First-principles data

optPBE-vdW predicts that YAuP (P$\bar{6}$m2, no. 187) has a near-Fermi-level density of states (DOS, window half-width ≈ 0.2 eV) of 0.546 states/eV per atom, a Fermi-surface average of v$_F$ of 4.557 10⁵ m/s, a direction-averaged ω$_p$ of 4.095 eV, a basal-plane Drude plasma energy ħω_p of 4.013 eV, a Drude plasma energy ħω_p along the c axis of 4.255 eV and a direction-averaged ρλ of 14.46 10⁻¹⁶ Ω m².
HISS predicts that chalcopyrite ZnSiN$_2$ has a wavenumber of the lowest-lying optical phonon at the Brillouin zone centre (negative if imaginary) of 197.1 cm^-1.
WC gives Sn$_8$GeSi (I$\bar{4}$, no. 82) a near-Fermi-level density of states (DOS, window half-width ≈ 0.2 eV) of 0.040 states/eV per atom.
r2SCAN meta-GGA predicts that NbW$_4$Mo (C2/m, no. 12) (uniaxial strain ε = +1.5% along [010]) has a near-Fermi-level density of states (DOS, window half-width ≈ 0.2 eV) of 0.375 states/eV per atom, an energy difference ΔE with respect to the unstrained lattice of 3.734 meV/atom and a tension-positive uniaxial stress of 4.891 GPa.
r2SCAN meta-GGA gives Ta$_3$NbW$_2$Mo$_2$ (Pmm2, no. 25) a calculated density of 14.85 g/cm3, an average nearest-neighbor distance ⟨d$_{NN}$⟩ of 2.786 Å, a unit-cell edge length a of 3.219 Å, a b of 6.439 Å, a c-axis lattice parameter of 6.447 Å and an avg. NN distance at the Mo site (8 neighbors) of 2.785 Å.
EAM (force field) predicts that NiAu (P4/nmm, no. 129) (under 4 GPa) (remark: without LO-TO splitting) has a highest optical phonon frequency at Γ of 233 cm^-1.
r2SCAN+D3(BJ)-ATM predicts that SrCaSc4O8 (F-43m) has a formation enthalpy of -3.67 eV atom⁻¹.
r2SCAN meta-GGA gives Hf$_3$TiCN$_3$ (Immm, no. 71) a calculated density of 11.65 g/cm3, an average nearest-neighbor distance ⟨d$_{NN}$⟩ of 2.230 Å, a unit-cell edge length a of 4.467 Å, a b of 4.505 Å, a c-axis lattice parameter of 9.030 Å and an avg. NN distance at the Ti site (6 neighbors) of 2.249 Å.
HSE06 hybrid DFT predicts that CaAl2S4 (I422) has a calculated density of 2.394 g/cm3, an average nearest-neighbor distance ⟨d$_{NN}$⟩ of 2.372 Å, a unit-cell edge length a of 7.239 Å, a c-axis lattice parameter of 5.883 Å and an avg. NN distance at the Ca site (8 neighbors) of 3.072 Å.
HSE06 hybrid DFT predicts that Mg4MoTeO10 (Amm2) has a formation enthalpy of -2.13 eV atom⁻¹.
r2SCAN meta-GGA predicts that Sn$_2$PbSiO$_8$ (C2/m, no. 12) has an avg. NN distance at the Pb site (6 neighbors) of 2.156 Å.
DFT-LDA gives Ga$_3$AlAsSb$_3$ (P3m1, no. 156) (remark: doubtful: it includes the strain energy of another functional's geometry) a formation enthalpy of -0.13 eV atom⁻¹.
PET-OMat-S (machine-learned potential) gives Sc$_2$N (P6$_3$mc, no. 186) an elastic constant C$_{44}$ of 20.26 GPa, a Poisson's ratio (Voigt–Reuss–Hill average) of 0.286, a longitudinal sound velocity v$_l$ (polycrystalline) of 6.557 km s⁻¹, a transverse elastic wave velocity in the polycrystal of 3.592 km s⁻¹ and an elastic-constant Debye temperature T$_D$ of 471.1 K.
HISS predicts that KGaGeSeS3 (P1) has a mean atomic volume of 26.8 Å³ per atom.
r2SCAN meta-GGA predicts that Ta6NiPt3 (Amm2) (+0.75% biaxial strain in the (100) plane) has a near-Fermi-level density of states (DOS, window half-width ≈ 0.2 eV) of 0.760 states/eV per atom, an energy difference ΔE with respect to the unstrained lattice of 2.262 meV/atom and an average in-plane stress (σ$_{xx}$ + σ$_{yy}$)/2 (tensile > 0) of 2.757 GPa.
optB86b-vdW gives In$_2$S$_3$ (R$\bar{3}$m, no. 166) a mean atomic volume of 22.5 Å³ per atom. Experimentally, In2S3 (R-3c) has a volume of 21.83 Å³/atom (diffraction).
DD-r2SCANH predicts that Cu2N2C2SO (Pm) has a theoretical E$_g$ (direct) of 4.518 eV.
DFT (PBEsol) predicts that K$_2$Li$_2$ThO$_4$ (C2/m, no. 12) has a wavenumber of the lowest-lying optical phonon at the Brillouin zone centre (negative if imaginary) of 80.00 cm^-1, an average high-frequency dielectric constant of 3.223 and a static refractive index n(0) averaged over directions of 1.795.
PET-OMAD-S+D3(BJ) (machine-learned potential) gives hexagonal antiperovskite Ba$_3$NSb (P6$_3$/mmc, no. 194) a formation enthalpy of -0.96 eV atom⁻¹.
DFT (PBEsol) gives Ba2BN2H (R-3m) a hole effective mass (harmonic mean over directions) of 1.095 m0, an arithmetic mean of the Voigt and Reuss shear moduli of 9.82 GPa, a VRH Young's modulus of 26.79 GPa, an elastic constant C$_{11}$ of 64.96 GPa and an elastic constant C$_{12}$ of 35.83 GPa.
r2SCAN meta-GGA gives CoAu$_2$AgIn (P3m1, no. 156) a unit-cell edge length a of 4.437 Å, a c-axis lattice parameter of 5.543 Å, a calculated density of 11.87 g/cm3 and an average nearest-neighbor distance ⟨d$_{NN}$⟩ of 2.669 Å.
PET-OMat-S (machine-learned potential) predicts that TiMoNiAl (F$\bar{4}$3m, no. 216) has a bulk modulus B$_0$ of 155 GPa.
DFT-LDA gives HfZrCo4 (F-43m) a near-Fermi-level density of states (DOS, window half-width ≈ 0.2 eV) of 1.303 states/eV per atom.
r2SCAN meta-GGA gives NiSnSb (R$\bar{3}$m, no. 166) a mean atomic volume of 20.8 Å³ per atom.